DFT results

Task: estimate the PBE+D3(BJ) result for a (001)-oriented surface of fcc Cu (10.9-Å-thick slab).
Answer: WF 4.59 eV
In experiments on it, the work function is 4.6 eV (single crystal, (001) face).

Q: What does DFT (PBEsol) give for MnP-type PtSi?
A: The E$_{f}$ is -0.73 eV per atom.
In experiments on PtSi (Pnma), the formation enthalpy is -120 kJ/mol, or -0.62 eV/atom (298.15 K).

Task: estimate the HSE06@PBE result for CsRbPtCl$_{6}$ (No. 216).
Answer: calculated E$_{gap}$ 3.38 eV

Task: estimate the DFT (PBEsol) result for S substituting for N (site 2 of 4) in GeSi$_{2}$N$_{4}$ (No. 11) (substitution level 1/16).
Answer: unit cell dimension a 7.935 Å, lattice parameter b 3.031 Å, c-axis length 7.803 Å, mean distance between the dopant and its 3 nearest neighbours 2.200 Å and relative change in mean atomic volume 4.682 %

Q: What does DFT (PBEsol) give for a (010)-oriented surface of ordered MoGe$_{0.5}$Si$_{1.5}$ (No. 38) (9.1-Å-thick slab)?
A: The WF is 4.29 eV.

Q: What does HSE06@PBE give for a nanosheet of BiSbSeTe$_{2}$ (No. 160) (1-layer slab) (remark: doubtful)?
A: The ionization potential is 5.24 eV.

Task: estimate the DFT (PBEsol) result for a (11-20)-oriented surface of ordered HgS$_{0.5}$Se$_{0.5}$ (No. 156) (8.5-Å-thick slab).
Answer: average distance from each atom to its closest neighbor 2.516 Å, vertical distance between the film's topmost and bottommost nuclei 6.999 Å and shortest interatomic distance d$_{min}$ 2.477 Å

Task: estimate the DFT (r2SCAN) result for a neutral Hf vacancy (site 2 of 2) in Hf3Zr2N5 (C2/m) (30-atom cell).
Answer: density of states within about 0.4 eV of the Fermi energy 0.231 states/eV per atom